DFT results

Compound	Symmetry	Case	Functional	Result	experimental value
InGa$_{2}$AlP$_{4}$	Cm	ε$_{biax}$ = +1% in the (010) plane	PBE	maximum first-shell P–neighbour separation r$_{max}$ 2.579 angstrom; ε$_{⊥}$ (normal to the (010) plane) -0.543 %	-
BiMnO$_{3}$	P4mm	-	rev-vdW-DF2	volume per atom 12.7 Å^3/atom	-
AgAuCuSn	P3m1	ε$_{biax}$ = -1% in the (0001) plane	r2SCAN	ε$_{⊥}$ (normal to the (0001) plane) 0.860 %	-
TiSiC$_{2}$	P6$_{3}$mc	ε$_{biax}$ = +1.6% in the (11$\bar{2}$0) plane	WC	calculated band gap 1.02 eV	-
B$_{3}$PSb$_{2}$	P3m1	-	PBEsol	volume per atom 15.8 Å^3/atom	-
Ag$_{2}$AlBZrO$_{6}$	R3m	-	PBE	calculated band gap 0.94 eV	-
LaF$_{3}$	P$\bar{3}$m1	P = 12 GPa	LDA	volume per atom 14.9 Å^3/atom	LaF3 (P-3c1) at ambient pressure: volume = 13.80 Å³/atom (diffraction)
Ti$_{2}$PtNiSi$_{2}$	Pmn2$_{1}$	-	PBEsol	a-axis length 3.700 angstrom; b-axis lattice constant 6.195 angstrom; lattice parameter c 7.174 angstrom; ρ$_{calc}$ 8.193 g/cm³; ⟨d$_{NN}$⟩ 2.422 angstrom; min. Ni–1NN distance 2.339 angstrom	-